Computed values

At the r2SCAN level, the (112̄0) surface plane of wurtzite InP (space group #186) (6.2 Å film) shows an ionization energy of 5.70 eV. Experiment gives InP (phase not stated) an ionisation energy of 5.69 eV (photothreshold).
At the PBE level, the (110) surface plane of K₂ClBr (space group #123) (13.1 Å film) shows an ionization energy of 6.11 eV.
At the PBE+D3(BJ) level, a sheet of MoSSe (space group Pm) (2 layers) (remark: doubtful) shows an ionization energy of 5.24 eV.
According to revPBE, the (112̄0) surface plane of CaCN₂ (space group #166) (7.4 Å film) has an ionization energy of 4.43 eV.
According to LDA, a 2D sheet of BN (space group #42) (1 layer) has an ionization energy of 6.12 eV.
According to PBE, the (100) surface of Cd3F2Br4 (space group I4/mmm) (12.2 Å film) has an ionization energy of 6.99 eV.
At the PBEsol level, the (001) surface plane of rutile TiO₂ (4.4 Å film) shows an ionization energy of 5.40 eV. Experiment gives it an ionisation energy of 7.57 eV (single crystal, (001) face, UPS work function plus XPS valence-band edge).
According to vdW-DF-C09, a sheet of GaS (space group R-3m) (3 layers) has an ionization energy of 5.66 eV. In the lab, GaS (P63/mmc) shows an ionisation energy of 6.5 eV (ultraviolet photoemission in ultrahigh vacuum).
At the PBEsol level, the (101̄0) surface plane of Ce₂ZrO₆ (space group #164) (6.5 Å film) shows an ionization energy of 5.71 eV.
At the PBEsol level, the (100) surface plane of GaAl₂N₃ (space group #36) (4.7 Å film) shows an ionization energy of 5.51 eV.
At the r2SCAN+D3(BJ) level, a sheet of Zn2PBr (space group P3m1) (1 layer) (remark: doubtful) shows an ionization energy of 4.34 eV.
At the HSE06 level, the (110) surface plane of MgPb₄SnS₆ (space group #10) (7.2 Å film) shows an ionization energy of 5.47 eV.